DFT results

With DFT-r2SCAN, we obtain for rhombohedral Th₂GeTe in R-3m, rhombohedral a V/N of 30.3 Å^3/atom.

Calculations on rhombohedral platinum tin selenide Pt₃Sn₂Se₆ in R3m, rhombohedral with HSE06 with spin-orbit coupling yield an overall proportion of CBM spin polarization along one axis from HSE06 of 35 %, an E_g^dir − E_g (HSE06+SOC) of 0.44 eV and a valley splitting energy at the top of the valence band with the HSE06 hybrid functional of 0.000 meV.

Calculations on rhombohedral LuSbO₃ in R3m, rhombohedral with r2SCAN+rVV10 yield a density ρ of 6.95 g/cm3, a formation energy with respect to competing phases of 122 meV atom⁻¹ and a crystal binding energy relative to isolated atoms of 5.80 eV atom⁻¹.

With DFT-r2SCAN, we obtain for triclinic Pb₆SnC₇O₂₁ in P1, triclinic (nonmagnetic calculation) a V/N of 13.2 Å^3/atom.

Calculations on monoclinic actinium cadmium oxide Ac₂CdO₄ in P2₁/c, monoclinic with DFT-r2SCAN yield a magnetization M of 0.00 μB per atom.

Calculations on rhombohedral ZnHg₃SCl₆ in R3, rhombohedral with DFT-r2SCAN yield a magnetization M of 0.00 μB per atom.

Calculations on Y3Ag3Hg2 in P-62m with DFT-r2SCAN yield a lowest plasma frequency ω_p along any direction of 2.64 eV, a largest plasma energy ħω_p along any direction of 4.75 eV, an rms electron velocity at the Fermi level of 3.54 10⁵ m/s, a resistivity–mean free path product of 18.1 10⁻¹⁶ Ω m², a ρλ along the best axis of 10.6 10⁻¹⁶ Ω m² and a ρ × λ (worst-case axis) of 27.9 10⁻¹⁶ Ω m².

Calculations on enargite-type copper thiophosphate with DFT-r2SCAN yield a magnetization M of 0.00 μB per atom.

Calculations on rock-salt potassium hydride with r2SCAN+rVV10 yield a V/N of 22.2 Å^3/atom. Experimentally, it has a volume of 23.15 Å³/atom (diffraction).

Calculations on HfTiMo in Cmcm with DFT-r2SCAN yield a V/N of 18.0 Å^3/atom.

Calculations on rhombohedral yttrium scandate in R3c, rhombohedral with DFT-r2SCAN yield an electronic contribution to the dielectric constant of 4.17, a min ω_opt(Γ) of 168 cm-1, a highest Γ-point phonon frequency including LO–TO splitting of 683 cm-1 and a mean infrared-active phonon frequency of 298 cm-1.

With r2SCAN+U, we obtain for orthorhombic lithium iron oxide Li₂FeO₃ in Immm, orthorhombic a largest local moment of 3.35 μ_B, a spontaneous magnetization of 0.00 T, an abs(P(E_F)) of 0.0 % and a lowest energy among non-FM spin configurations, referenced to FM of -14 meV per magnetic atom.

With HSE06+D3, we obtain for orthorhombic Ba₂NO₅H₃ in Amm2, orthorhombic a calculated electronic band gap of 4.49 eV.

With DFT-r2SCAN, we obtain for trigonal strontium lanthanum titanium oxide SrLa₄Ti₄O₁₅ in P321, trigonal a magnetization M of 0.00 μB per atom.

With a learned potential, Reuss's bound at 300 K, on a structure that the potential relaxed and DFT didn't, we obtain for tetragonal zirconium copper antimonide Zr₂CuSb₃ in P-4m2, tetragonal a Reuss bulk modulus at 300 K from a machine-learning interatomic potential of 99.9 GPa.

With DFT-r2SCAN, we obtain for trigonal thallium bismuth arsenide Tl₃BiAs₂ in P3m1, trigonal a density ρ of 9.30 g/cm3, a crystal binding energy relative to isolated atoms of 2.33 eV atom⁻¹ and a DOS(E_F) of 0.372 per eV per atom.

Calculations on tetragonal cesium yttrium oxide CsYO₂ in I-42d, tetragonal with DFT-r2SCAN yield a magnetization M of 0.00 μB per atom.

With DFT-r2SCAN, we obtain for orthorhombic calcium copper iron nitride Ca₃Cu₂FeN₄ in Pmmm, orthorhombic a magnetization M of 0.00 μB per atom.

Calculations on monoclinic TaBiBr₂F₆ in C2, monoclinic with r2SCAN+rVV10 yield a formation energy per atom of -2.64 eV atom⁻¹.

Calculations on tetragonal yttrium oxybromide in P4/nmm, tetragonal (temperature: 300) with r2SCAN+rVV10 yield a lattice thermal conductivity along the most conductive direction at 300 K (dispersion-corrected r2SCAN) of 8.3 W/mK, a directionally averaged lattice thermal conductivity κ_l at 300 K for a monoisotopic composition (Peierls–Boltzmann equation, r2SCAN) of 5.97 W/mK, a four-phonon contribution to the total scattering rate of heat-carrying phonons at 300 K (BTE, r2SCAN) of 11 % and a phonon mean-free-path at a normalised accumulated thermal conductivity of 0.5 at 300 K (Peierls–Boltzmann equation, r²SCAN) of 9.9 nm.

With PBEsol with the coupling to phonons, we obtain for tetragonal Pt₄Ag₄Hg intermetallic in I4/mmm, tetragonal a Sommerfeld coefficient of 9.85 mJ/(mol K²).

Calculations on SrIn4 in I4/mmm with DFT-r2SCAN yield a highest Γ-point phonon frequency without LO–TO splitting of 178 cm-1 and a min. optical phonon freq. of -26 cm-1.

Calculations on cubic magnesium arsenide MgAs in Fm-3m, cubic with DFT-r2SCAN yield a density ρ of 3.99 g/cm3, a crystal binding energy relative to isolated atoms of 2.64 eV atom⁻¹ and a DOS(E_F) of 0.689 per eV per atom.

Calculations on α-Mg3Bi2 in P-3m1 with DFT-r2SCAN yield a formation energy per atom of -0.32 eV atom⁻¹. Experiment gives Mg3Bi2 (P-3m1) a formation enthalpy of -36.5 kcal/mol.